DFT results

K2Cd2F2BrCl3 [Pm] by GGA-PBEsol -> ΔH_mix relative to KCdFCl2 (P21/m) and KCdFBr2 (P21/m) 3.513 meV/atom
PdNiSn [P-62m] by GGA-PBEsol -> heat of formation -0.3 eV atom⁻¹
PtPdAuGa [P4mm] by DFT-LDA -> average DOS within approximately ±0.4 eV of the Fermi level 0.282 states/eV per atom
Tl2SeBr6 [I4/m], neutral vacancy on the Se sublattice (V_Se), periodic cell with 36 atoms by WC -> computed maximum bandgap in the neighbourhood of the Fermi energy 0.932 eV, computed energy separation between the highest filled and lowest empty states 0.932 eV
m-GaTe, Hg replacing Ga (Hg_Ga) (site 1 of 3), 1/18 substitution by r²SCAN+D3(BJ) -> unit-cell parameter a 17.49 Å, unit-cell parameter b 4.112 Å, c-axis lattice parameter 10.62 Å, average distance from the dopant site to its 4 nearest neighbors 2.788 Å, lattice volume change on a per-atom basis -0.158 %
HfPt2S3Se3 [P3m1], P replacing S (P_S) (site 1 of 3), 1/12 substitution by r²SCAN+rVV10 -> ΔE_sub 0.7 eV
AsSeCl [P21/m], free-standing 2D crystal, 1 ML by r²SCAN+D3(BJ) -> heat of formation -0.4 eV atom⁻¹
MgZr6N [P-1] by GGA-PBEsol -> average DOS within approximately ±0.4 eV of the Fermi level 0.983 states/eV per atom
C15 NbCo2 [Fd-3m], Ga replacing Co (Ga_Co), 1/16 substitution by SevenNet-l3i5 (machine-learned potential) -> ΔE_sub -0.5 eV
Cd5Zn2Se3Te4 [P1] by HSE -> computed maximum bandgap in the neighbourhood of the Fermi energy 1.438 eV, computed energy separation between the highest filled and lowest empty states 1.438 eV
Hf2NbMo3 [R-3m], neutral Nb on the Mo site (Nb_Mo), 24-atom supercell, referenced to the pure elements by r²SCAN -> E_f 0.3 eV
ordered Hf1.5Zr0.5Ni2GaSb [C2] by r²SCAN -> cell volume per atom 18 Å3/atom
Cu3Zn [Pm-3m], (111) surface, 6.3 Å film by HSE -> computed bandgap energy 0.0 eV
Co6GaAl5 [Cmmm], neutral vacancy on the Co sublattice (V_Co) (next to 6 Al and 2 Ga), periodic cell with 36 atoms by r²SCAN -> average nearest-neighbor outward relaxation at the defect site -0.078 Å, largest host-atom relaxation distance 0.112 Å
ZrPd5In4 [P4/mmm], (101) face, 6.5 Å thick by GGA-PBEsol -> work function φ 4.4 eV
BaSb2AlGaO7 [R3] by r²SCAN -> conduction-band effective mass 0.90 m0
Ta2Mo [C2/m], (100) surface, 16.0 Å film by HSE -> average DOS within approximately ±0.2 eV of the Fermi level 0.780 states/eV per atom
FeAl [Imma], (001) face, 16.3 Å thick by r²SCAN+rVV10 -> magnetization M 1.2 μB per atom
InCuGa2O4 [P-1] by r²SCAN -> unit-cell parameter a 2.956 Å, unit-cell parameter b 5.163 Å, c-axis lattice parameter 12.75 Å
Zn8S3O2SeTe2 [Pmm2] by r²SCAN -> average DOS within approximately ±0.4 eV of the Fermi level 0.091 states/eV per atom
K2CdSnS4 [C2], (100) surface, 7.1 Å film by r²SCAN+D3(BJ) -> electron affinity 3.6 eV
FrAuSe [Cmcm], (100) face, 10.9 Å thick by HSE -> electron affinity 2.2 eV
CsLiCdO2 [P-1], (010) face, 16.9 Å thick by r²SCAN -> valence band maximum below the vacuum level 3.8 eV
NaMn3O6 [C2/m], (010) face, 12.6 Å thick by SOGGA -> largest single-site spin moment (m_max) 3.507 μB
KLuW2O8 [C2/c], neutral vacancy on the Lu sublattice (V_Lu), periodic cell with 48 atoms by GGA-PBEsol -> M_tot per cell 3 μB, largest single-site spin moment (m_max) 0.531 μB
Y2BiO2 [I4/mmm] by HSE -> average DOS within approximately ±0.4 eV of the Fermi level 0.113 states/eV per atom
SrAgIn [P-62m] by GGA-PBEsol -> incompressibility 45 GPa
1T-VS2, In replacing vanadium (In_V), 1/9 substitution by optB88-vdW -> average DOS within approximately ±0.4 eV of the Fermi level 0.655 states/eV per atom, near-E_F spin polarization 24.63 %, M_tot per cell 5.922 μB, largest single-site spin moment (m_max) 0.997 μB
LaAu2Ag2 [I4/mmm], (101) face, 11.5 Å thick by N12 -> work function φ 3.9 eV
YOCl [R-3m], N replacing O (N_O), 1/8 substitution by DD-RSH-CAM -> computed energy separation between the highest filled and lowest empty states 4.482 eV, M_tot per cell 1 μB, largest single-site spin moment (m_max) 0.579 μB
HfTaS2Se2 [C2/m], P substituting for S, 1 in 12 by DFT-LDA -> average DOS within approximately ±0.4 eV of the Fermi level 0.363 states/eV per atom
HfS2 [Fd-3m], (001) surface, 12.8 Å film by HLE17 -> computed bandgap energy 1.1 eV [expt.: bulk HfS2 (1T octahedral layered, P-3m1): band gap 1.96 eV]